First-principles data

We ran PBE on VOTe (#65) and found that its a-axis length is 6.419 Å, its lattice parameter b is 10.07 Å, its unit-cell parameter c is 3.114 Å, its calculated density is 6.420 g cm⁻³, its nearest-neighbor distance averaged over all atoms is 2.207 Å and its minimum nearest-neighbour distance is 1.927 Å.
When NiAsP (#29) is calculated with PBEsol, the a-axis length is 5.551 Å, the lattice parameter b is 5.555 Å, the unit-cell parameter c is 5.552 Å, the calculated density is 6.386 g cm⁻³, the nearest-neighbor distance averaged over all atoms is 2.273 Å and the minimum nearest-neighbour distance is 2.247 Å.
We ran PBEsol on N at the Ge position in GeSi<sub>7</sub> (#160) (on 1 of 4 sublattice sites) and found that its a-axis length is 3.820 Å, its unit-cell parameter c is 37.10 Å, its average of the 4 shortest interatomic distances from the doping site is 2.024 Å and its ΔV/V (per-atom volumes) is -4.072 %.
When Pb<sub>3</sub>SnO<sub>4</sub> (#25) is calculated with rev-vdW-DF2, the a-axis length is 3.985 Å, the lattice parameter b is 7.948 Å, the unit-cell parameter c is 4.997 Å, the calculated density is 8.439 g cm⁻³, the nearest-neighbor distance averaged over all atoms is 2.270 Å and the average layer-to-layer distance is 4.997 Å.
When Se at the S position in pyrite-type CuS<sub>2</sub> (on 1 of 16 sublattice sites) is calculated with PBEsol, the a-axis length is 5.743 Å, the mean distance between the dopant and the closest atom is 2.185 Å and the ΔV/V (per-atom volumes) is 1.203 %.
When ZrN (#194) is calculated with PBEsol, the a-axis length is 3.163 Å, the unit-cell parameter c is 5.437 Å, the calculated density is 7.418 g cm⁻³, the nearest-neighbor distance averaged over all atoms is 2.277 Å and the minimum nearest-neighbour distance is 2.277 Å. Experiment gives ZrN (Fm-3m) a density of 7.32 g/cm³ (theoretical density).
When PtGe<sub>2</sub> (#58) is calculated with PBEsol, the a-axis length is 5.772 Å, the lattice parameter b is 6.209 Å, the unit-cell parameter c is 2.919 Å, the calculated density is 10.80 g cm⁻³, the nearest-neighbor distance averaged over all atoms is 2.501 Å and the minimum nearest-neighbour distance is 2.501 Å. When it is measured, a = 5.779, b = 6.197, c = 2.914 Å (diffraction, on the paper's own axes).
We ran PBEsol on TiNbO<sub>4</sub> (#65) and found that its a-axis length is 6.620 Å, its lattice parameter b is 6.755 Å, its unit-cell parameter c is 2.956 Å, its calculated density is 5.144 g cm⁻³, its nearest-neighbor distance averaged over all atoms is 1.982 Å and its minimum nearest-neighbour distance is 1.970 Å.
When Sn<sub>2</sub>GeSi<sub>5</sub> (#8) is calculated with PBEsol, the a-axis length is 7.032 Å, the lattice parameter b is 4.060 Å and the unit-cell parameter c is 26.67 Å.
We ran r2SCAN+D3(BJ) on ZrPtS<sub>2</sub>Se<sub>2</sub> (#156) and found that its a-axis length is 3.668 Å and its unit-cell parameter c is 11.30 Å.
We ran PBEsol on W at the Mo position in MoRu<sub>2</sub>Al (#225) (on 1 of 8 sublattice sites) and found that its a-axis length is 6.058 Å, its average of the 8 shortest interatomic distances from the doping site is 2.612 Å and its ΔV/V (per-atom volumes) is 0.111 %.
When Mg<sub>2</sub>AgSn<sub>2</sub> (#141) is calculated with PBEsol, the a-axis length is 4.692 Å, the unit-cell parameter c is 20.97 Å, the calculated density is 5.668 g cm⁻³, the nearest-neighbor distance averaged over all atoms is 2.813 Å and the minimum nearest-neighbour distance is 2.787 Å.
We ran PBE on ilmenite-type NaNbO<sub>3</sub> (#148) and found that its a-axis length is 5.382 Å, its unit-cell parameter c is 15.86 Å, its calculated density is 4.103 g cm⁻³, its nearest-neighbor distance averaged over all atoms is 1.997 Å and its mean interatomic distance between niobium and its 3 nearest neighbouring atoms is 1.899 Å. In experiments on it, a = 5.343, c = 15.649 Å (time-of-flight powder neutron diffraction). In experiments on NaNbO3 (lueshite, Pbcm), the density is 4.44 g/cm³.
When Bi substituting for Ti in TiNb2N3 (P21/m) (1 in 4) is calculated with r2SCAN, the a-axis length is 3.010 Å, the lattice parameter b is 5.520 Å, the unit-cell parameter c is 7.941 Å, the average of the 6 shortest interatomic distances from the doping site is 2.403 Å and the ΔV/V (per-atom volumes) is 4.981 %.
We ran r2SCAN on O at the F position in α-quartz BeF<sub>2</sub> (#152) (on 1 of 18 sublattice sites) and found that its a-axis length is 4.686 Å, its unit-cell parameter c is 5.138 Å, its average of the 2 shortest interatomic distances from the doping site is 1.607 Å and its ΔV/V (per-atom volumes) is 0.615 %.
When Li3CrO4 (Pmn21) is calculated with PBEsol, the a-axis length is 6.262 Å, the lattice parameter b is 5.401 Å and the unit-cell parameter c is 4.921 Å.